First-principles data

[r2SCAN] alpha-Ti in No. 194, strained +2.25% in shear between [0001] and [11-20]: computed VBM–CBM gap = 0.00 eV; vs expt.: unstrained Ti (P63/mmc): band gap 0 eV (a metal, no gap)
[PBEsol] WV3O8 in No. 10: unit-cell parameter a = 4.633 Å, lattice constant b = 2.828 Å, c-axis lattice parameter = 9.244 Å, D_calc = 6.370 g/cm^3, mean nearest-neighbour distance = 1.908 Å, conventional-cell β = 90.74 degrees
[r2SCAN] TiNbW2Al12 in No. 47: DOS within ~0.4 eV of EF = 0.313 states/eV per atom
[PBEsol+DMFT] C4H12Br4CuN2 in No. 15, at p = 3 GPa: long-time d-shell moment in the paramagnet (maximum over sites) = 0.089 Bohr magnetons, max. instantaneous d moment = 0.352 Bohr magnetons, m*/m_band = 1.036
[PBEsol] FeCo3Ni in No. 25 (remark: not the ground state): D_calc = 9.342 g/cm^3, mean nearest-neighbour distance = 2.426 Å, unit-cell parameter a = 2.431 Å, lattice constant b = 3.478 Å, c-axis lattice parameter = 12.25 Å, average of the 12 shortest interatomic distances from the Fe site = 2.452 Å
[HSE06] MgSnAs2O8 in No. 12, constrained to the MgSnP2O8 lattice: computed VBM–CBM gap = 3.91 eV
[HSE06+D3] C6H6BIO2 in No. 2: computed smallest direct gap = 4.463 eV
[PBEsol+DMFT] Cr2Ru3Al in P4/mmm: long-time d-shell moment in the paramagnet (maximum over sites) = 1.142 Bohr magnetons, max. instantaneous d moment = 2.305 Bohr magnetons, m*/m_band = 1.863
[PBEsol] SrCaNI in No. 164: CBM effective mass = 0.67 mₑ
[r2SCAN] GaAl2B2Sb5 in No. 160, ordered R3m structure with 40% unlike-atom pairs: V/N = 24.8 Å³ per atom
[PBEsol] Pt2GeSn in No. 43: DOS within ~0.4 eV of EF = 0.401 states/eV per atom, Hill-averaged shear modulus GH = 42.55 GPa, E_Hill = 116.8 GPa, VRH Poisson's ratio = 0.372, isotropic aggregate VP = 3.991 km s⁻¹, isotropic aggregate VS = 1.799 km s⁻¹
[HSE06] Mn2Pd3Ag4Au2 in No. 12, spins antiparallel between neighbouring (001) planes: DOS within ~0.4 eV of EF = 0.286 states/eV per atom, largest atomic spin magnetic moment = 4.591 Bohr magnetons, energy relative to the FM-initialized state = 14.57 meV per Mn atom
[PBEsol] InBi in P-6m2, -2% uniaxial strain along [0001] (remark: doubtful: the k-mesh, or the interpolation on it, may be too coarse): DOS within ~0.2 eV of EF = 0.546 states/eV per atom
[HSE06] CsCrSb2S7 in No. 5, magnetic moments in a 120° spiral: largest atomic spin magnetic moment = 2.939 Bohr magnetons, energy relative to the ferromagnetically initialized state = -0.358 meV per Cr atom
[r2SCAN] RuRhCo in No. 156: DOS within ~0.2 eV of EF = 0.877 states/eV per atom, spin polarization near EF = -8.65 %, largest atomic spin magnetic moment = 2.132 Bohr magnetons
[PBEsol] Rb2LiAlH6 in No. 225: formation energy = -0.29 eV per atom
[PET-OMat-S (machine-learned potential)] Sc2InGaN4 in No. 46: V/N = 14.3 Å³ per atom
[RS-DDH] CH8N4O4Te in No. 2, biaxially strained by +2% in the (100) plane: computed smallest direct gap = 6.237 eV
[r2SCAN+rVV10] C6Cl4Te6Ru2 in No. 12, at p = 2 GPa: V/N = 26.6 Å³ per atom
[WC] BiNbO4 in Cmc21: mh* (harmonic average over directions) = 1.470 mₑ
[r2SCAN+D3(BJ)] C4H4N8 in P21/c, at 1.5 GPa: V/N = 9.3 Å³ per atom; vs expt.: C4H4N8 (P21/c) at ambient pressure: volume 10.52 Å³/atom (293 K, diffraction)
[HSE06] Au3CuS2 in No. 141: computed VBM–CBM gap = 1.01 eV
[HSE06] In8P3Sb5 in No. 8, ordered Cm structure with 46% unlike-atom pairs (remark: doubtful: it includes the strain energy of another functional's geometry): ΔE relative to the Cm ordered structure (54% unlike pairs) = 15.46 meV atom⁻¹
[PBEsol] Mn5Co3PtNi in P4mm: computed VBM–CBM gap = 0.00 eV